{"formula": "Sr2AsCl", "sg": "R-3m, No. 166", "case": "+2% equibiaxial strain in (0001)", "xc": "r²SCANh", "computed energy gap [eV]": 2.24}
{"formula": "LuNaO2", "sg": "R3m, No. 160", "xc": "PBEsol+SOC", "computed energy gap [eV]": 3.11}
{"formula": "BiMgBaF", "sg": "P4/nmm, No. 129", "case": "+2% equibiaxial strain in (001)", "xc": "PBE0", "computed energy gap [eV]": 2.21, "experimental value": "unstrained BiMgBaF (LaOAgS-type (1111) tetragonal, P4/nmm): band gap 0.9 eV (powder, diffuse reflectance)"}
{"formula": "Cd3Co2FeRh3Sc3", "sg": "Imm2, No. 44", "xc": "DFT-PBEsol", "computed energy gap [eV]": 0.00}
{"formula": "AlTe", "sg": "R-3m", "xc": "DD-r²SCANH", "computed energy gap [eV]": 1.82}
{"formula": "Mg3PtAu2", "sg": "P4/mmm", "xc": "DFT-r2SCAN", "computed energy gap [eV]": 0.00}
{"formula": "Pb2SnO4", "sg": "P1, No. 1", "case": "+4.5% equibiaxial strain in (001)", "xc": "DFT-HSE06", "computed energy gap [eV]": 2.59}
{"formula": "Al4InP5", "sg": "Imm2, No. 44", "xc": "GW (G₀W₀@r²SCAN)", "computed energy gap [eV]": 2.21}